1. cubic MoNa2O4 [Fd-3m, cubic], r2SCAN-optimized structure: RPA formation enthalpy -2.15 eV per atom [experiment: formation enthalpy -1465 kJ/mol, or -2.169 eV/atom (298 K)]
2. B2 GaRh [Pm-3m, cubic]: BLYP formation enthalpy -0.51 eV per atom [experiment: formation enthalpy -146.4 kJ/mol (powder, high-temperature direct synthesis calorimetry)]